At the hybrid DFT (HSE06) level, zircon-type VLuO₄ shows a calculated direct gap E_g,dir of 4.452 eV. Experiment gives it a band gap of 3.8 eV (single crystal).
At the mBJ level, α-Zr₂N₂S (+2% isotropic strain within the (0001) plane) shows a calculated direct gap E_g,dir of 2.156 eV.
According to RPBE, CdTe has a calculated direct gap E_g,dir of 0.835 eV. Measurements on CdTe (F-43m) find a band gap of 1.44 eV.
According to HSE06@PBE, Al₂GaBN₄ (I4̄2m) (+1.6% isotropic strain within the (100) plane) has a calculated direct gap E_g,dir of 4.302 eV.
According to DFT (PBEsol), half-Heusler NiScSb (F4̄3m) (under 2.5 GPa) has a calculated direct gap E_g,dir of 1.361 eV.
At the DFT (PBEsol) level, cubic BAs (F-43m) shows a calculated direct gap E_g,dir of 3.262 eV. When it is measured, the smallest direct gap is 4.12 eV (zinc blende, 300 K, spectroscopic ellipsometry).
At the HSE06@PBE level, B1 SrO (+1.5% isotropic strain within the (001) plane) shows a calculated direct gap E_g,dir of 5.072 eV. Measurements on unstrained SrO (NaCl structure, Fm-3m) find a smallest direct gap of 5.79 eV (2 K, at X).
According to DFT (r2SCAN), antifluorite Rb₂S (Fm3̄m) (under 6 GPa) has a calculated direct gap E_g,dir of 3.359 eV.
According to GW (G₀W₀@PBE), Mg₂Si (Fm3̄m) (+1% isotropic strain within the (110) plane) has a calculated direct gap E_g,dir of 2.220 eV. As measured, unstrained Mg2Si (Fm-3m) has a smallest direct gap of 2.17 eV (roughly, at 77 K, by reflectivity).
According to B3PW91, B1 CaSe has a calculated direct gap E_g,dir of 4.707 eV. In experiments on it, the smallest direct gap is 4.9 eV (NaCl structure, 2 K, at X).
According to DFT (LDA), rock-salt PbSe (Fm3̄m) (+1.5% isotropic strain within the (001) plane) has a calculated direct gap E_g,dir of 0.231 eV. In experiments on unstrained PbSe (rocksalt, Fm-3m), the smallest direct gap is 0.29 eV (300 K, direct).
According to GW (G₀W₀@PBE), marcasite-type FeSe2 (Pnnm) (+2.4% biaxial strain in the (100) plane) has a calculated direct gap E_g,dir of 0.666 eV.
At the PBEsol+D3 level, Mg₂CaSb₂ (P3̄m1) shows a calculated direct gap E_g,dir of 1.385 eV.
According to DFT (r2SCAN), hafnon (HfSiO₄) has a calculated direct gap E_g,dir of 6.406 eV.
At the PBEsol+D3 level, cristobalite-type BPO₄ (I4̄) (+1.5% (110) biaxial strain, out-of-plane dimension fixed) shows a calculated direct gap E_g,dir of 7.814 eV.
According to hybrid DFT (HSE06), ordered Ga₀.₅Al₀.₅P₀.₇₅As₀.₂₅ (P3m1) has a calculated direct gap E_g,dir of 2.208 eV.
At the WC level, Al₃AsSb₂ (P3m1) shows a calculated direct gap E_g,dir of 0.365 eV.
According to GW (G₀W₀@PBE), ZnO (F4̄3m) (uniaxial strain ∥ [110]: -2.4%) has a calculated direct gap E_g,dir of 1.767 eV. Experimentally, unstrained ZnO (zinc blende, F-43m) has a band gap of 3.27 eV.
According to HSE06@PBE, ZnCa₂As₂ (I4/mmm) has a calculated direct gap E_g,dir of 1.538 eV.
According to DFT (r2SCAN), Cs2AgYBr6 (Fm-3m) has a calculated direct gap E_g,dir of 4.258 eV.
At the WC level, hexagonal Na3Sb (P63/mmc) shows a calculated direct gap E_g,dir of 0.436 eV. In the lab, it shows a band gap of 1.1 eV (hexagonal, n-type photocathode).
According to LAK, GaSb (uniaxial strain ∥ [001]: -3%) (remark: doubtful: the gap is so narrow that the bands may be crossed or inverted) has a calculated direct gap E_g,dir of 0.090 eV. Experimentally, unstrained GaSb (F-43m) has a band gap of 0.67 eV (298 K).
According to DFT (PBEsol), matlockite-type PbFBr has a calculated direct gap E_g,dir of 2.461 eV.
At the mBJ level, MgS (P6₃mc) shows a calculated direct gap E_g,dir of 5.090 eV.